Formula & Space group & Method & Cell volume per atom [Å3/atom] & measured \\
\hline
PbTe (lead telluride) & P63/mmc & SevenNet-l3i5 (machine-learned potential) & 35 & PbTe (Fm-3m): volume 33.36 Å³/atom (120 K, diffraction) \\
Zr5TeS3 & Cm & r²SCAN & 22 & - \\
Pd2Pt4Mg2B & I4/mmm & r²SCAN & 15 & - \\
Mg2Cd2PdPtCu6 & R3m & PET-OMat-S (machine-learned potential) & 15 & - \\
Ga2Al2TeSeS2 & Pm & rev-vdW-DF2 & 25 & - \\
Hg3SSe2 & Cc & Stillinger-Weber (force field) & 27 & - \\
Sc4La4Ge4CN & Cmmm & r²SCAN & 23 & - \\
Pt3Rh & Pm-3m & PBEsol & 15 & - \\
CdZn2STe2 & I-4m2 & HSE06 & 28 & - \\
Co3SiGe2 & P-3m1 & PET-OMat-S (machine-learned potential) & 12 & - \\
TiV3Pd8 & C2/m & SevenNet-0 (machine-learned potential) & 15 & - \\
TaTe5 & Cmcm & rVV10 & 32 & - \\